DFT results

Task: estimate the PBEsol result for rock-salt CaS (Fm3̄m) (under uniaxial strain of -2% in the [001] direction).
Answer: atomic volume 22.0 Å³/atom
In the lab, unstrained CaS (Fm-3m) shows a volume of 23.03 Å³/atom (diffraction).

Task: estimate the PET-OMAD-S (machine-learned potential) result for Ti2TaC3 (P-3m1).
Answer: atomic volume 10.2 Å³/atom

Q: What does PBEsol give for tetragonal GeSi₃ (P4̄m2) (under biaxial strain of +2.4% in the (110) plane)?
A: The atomic volume is 21.2 Å³/atom.

Task: estimate the PBEsol result for monoclinic Zn₃CdSe₄ (Cm).
Answer: atomic volume 23.8 Å³/atom

Task: estimate the PBEsol result for CdTe (at a pressure of 4 GPa).
Answer: atomic volume 31.3 Å³/atom
Experiment gives CdTe (F-43m) at ambient pressure a volume of 34.01 Å³/atom (diffraction).

Q: What does LAK give for cubic Na₂O (Fm3̄m) (under uniaxial strain of -3% in the [001] direction)?
A: The atomic volume is 13.5 Å³/atom.
As measured, unstrained Na2O (Fm-3m) has a volume of 14.25 Å³/atom (diffraction).

Task: estimate the PBEsol result for rhombohedral YMg (R3̄m).
Answer: atomic volume 26.5 Å³/atom
Experimentally, YMg (Pm-3m) has a volume of 27.20 Å³/atom (diffraction).

Q: What does PBEsol give for cubic Laves phase ZrMo₂ (at a pressure of 2.5 GPa)?
A: The atomic volume is 17.6 Å³/atom.
When ZrMo2 (Fd-3m) at ambient pressure is measured, the volume is 18.20 Å³/atom (diffraction).

Q: What does GFN1-xTB (tight binding) give for wurtzite BN (under biaxial strain of +1.6% in the (112̄0) plane)?
A: The atomic volume is 6.1 Å³/atom.
In the lab, unstrained BN (F-43m) shows a volume of 5.91 Å³/atom (diffraction).

Q: What does PBE give for cubic K (Fm3̄m)?
A: The atomic volume is 63.3 Å³/atom.
In experiments on K (Im-3m), the volume is 72.23 Å³/atom (78 K, diffraction).

Task: estimate the WC result for C15 TaV₂ (Fd3̄m).
Answer: atomic volume 14.7 Å³/atom
In experiments on it, the volume is 15.29 Å³/atom (diffraction).

Q: What does PET-MAD-S 1.6 (machine-learned potential) give for hexagonal InAg₂Sb (P6̄m2)?
A: The atomic volume is 23.2 Å³/atom.

Task: estimate the PET-MAD-S 1.6 (machine-learned potential) result for GaAs (under biaxial strain of +2.4% in the (001) plane).
Answer: atomic volume 23.4 Å³/atom
Experimentally, unstrained GaAs (F-43m) has a volume of 22.59 Å³/atom (diffraction).

Q: What does LDA give for trigonal BaMg₂Sb₂ (P3̄m1)?
A: The atomic volume is 30.6 Å³/atom.
In the lab, BaMg2Sb2 (P-3m1) shows a volume of 31.92 Å³/atom (diffraction).

Q: What does PBEsol give for tetragonal AgAl (I4₁/amd)?
A: The atomic volume is 16.2 Å³/atom.
Measurements on AgAl (R-3m) find a volume of 17.18 Å³/atom (diffraction).

Task: estimate the PET-OMAD-S (machine-learned potential) result for cubic Ru (Fm3̄m).
Answer: atomic volume 13.4 Å³/atom
Experimentally, Ru (P63/mmc) has a volume of 13.55 Å³/atom (diffraction).